First-principles data

formula	space group	system	theory	remark	result	measured
AlBN2	Pmc2_1	(001) in-plane biaxial strain of +0.5%	r²SCAN	-	strain energy 0.579 meV per atom; avg. in-plane stress (+ = tension) 2.909 GPa	-
SrRuO3	I4/mcm	-0.5% biaxial strain in the (110) plane	TASK	-	D(E) averaged from about 0.2 eV below to about 0.2 eV above EF 0.270 states/eV per atom; spin polarisation in the vicinity of the Fermi level -72.87 %; maximum site-projected spin moment 1.498 μB	unstrained SrRuO3 (perovskite, Pnma): ordered moment 1.4 μB (for Ru, neutron diffraction)
lithium yttrium sulfide (LiYS2)	I4_1/amd	-	AM05	-	calculated Eg (direct) 1.920 eV	-
Zr2Pd	C2/m	-	PBEsol	doubtful: it relaxed to a cell whose proportions differ from the given one's by over 8%	mean atomic volume 19 A^3/atom	Zr2Pd (I4/mmm): volume 19.87 Å³/atom (diffraction)
zinc bismuth sulfide (Zn2BiS)	R-3m	-	MVS	-	calculated electronic band gap 0.0 eV	-
Sr3Sc2Cu2O5Se2	I4/mmm	-	DD-PBE0	-	calculated electronic band gap 2.9 eV	band gap 2.9 eV
Ba2Ag3Ga	Pmm2	-	PET-OMat-S (machine-learned potential)	-	mean atomic volume 30 A^3/atom	-
In3Ga3Sb2AsP3	Cm	-	PBEsol	-	polycrystalline longitudinal sound velocity 4.433 km/s; polycrystalline transverse sound velocity 2.469 km/s; Debye temperature from elastic wave velocities 277.3 K	-
MoPtNi2	I4/mmm	-	SevenNet-0 (machine-learned potential)	doubtful: it relaxed to a cell whose proportions differ from the given one's by over 8%	K0 231 GPa	-
ordered Hf1.5Zr0.5Rh	P4/mmm	-	HSE06	-	enthalpy of formation -0.7 eV atom⁻¹	-
Pt3Co	Pm-3m	-	r²SCAN	-	calculated electronic band gap 0.0 eV	-
GaAl3N3P	Amm2	-1% axial strain in the [010] direction	LDA	-	calculated electronic band gap 0.0 eV	-
francium potassium bromide (FrK4Br5)	Immm	uniaxial [010] strain of +3.6%, laterally clamped	r²SCAN	without LO-TO splitting	highest phonon wavenumber at q = 0 (without LO–TO splitting) 141 1/cm	-
calcium silver germanide (CaAg2Ge2)	I4/mmm	-2% axial strain in the [110] direction	PET-MAD-S 1.6 (machine-learned potential)	-	mean atomic volume 20 A^3/atom	unstrained CaAg2Ge2 (I4/mmm): volume 20.49 Å³/atom (diffraction)
TaPdSi	Pnma	-	PBEsol	without LO-TO splitting	highest phonon wavenumber at q = 0 (without LO–TO splitting) 403 1/cm	-
beta-indium monoselenide	-	-1% axial strain in the [1-100] direction	LDA	-	calculated electronic band gap 0.4 eV	unstrained InSe (P63/mmc): band gap 1.34 eV (12 K, photoluminescence)
Nb2SbAu9	P-3m1	-	r²SCAN	doubtful: a missing or small moment may come from starting with too little spin, or none; without LO-TO splitting	highest phonon wavenumber at q = 0 (without LO–TO splitting) 176 1/cm	-
MgPtCuIn intermetallic	F-43m	-	HSE06	-	K0 115 GPa	-
ordered Y3Al0.5Ga0.5Se2	C2/m	+1.5% biaxial (001) strain at constant perpendicular cell length	PBEsol	-	D(E) averaged from about 0.4 eV below to about 0.4 eV above EF 0.287 states/eV per atom; strain energy 5.461 meV per atom; avg. in-plane stress (+ = tension) 2.345 GPa	-
NaBrF2	P63/mmc	-	evGW0@PBEsol	-	calculated electronic band gap 5.6 eV	-
MgZnCdO3	P1	-	LDA	-	enthalpy of formation -1.8 eV atom⁻¹	-
magnesium hafnate (MgHfO3)	R-3	-	PET-OMat-S (machine-learned potential)	-	min. optical phonon freq. at Γ (imag. as negative) 121.3 1/cm; κl,avg (300 K) 7.251 W/mK; phonon thermal conductivity κph in the plane normal to c at room temperature 7.140 W/mK; lattice thermal conductivity κL along c at room temperature 7.473 W/mK; average κL at room temperature (isotopically pure) 7.296 W/mK	-
La3Y3Zn3AlGa2	Imm2	-	PBEsol	-	D(E) averaged from about 0.4 eV below to about 0.4 eV above EF 0.790 states/eV per atom	-
IrCu2Al3 intermetallic	P-3m1	-	PBEsol	-	electrical resistivity at 300 K 12 micro-ohm cm	-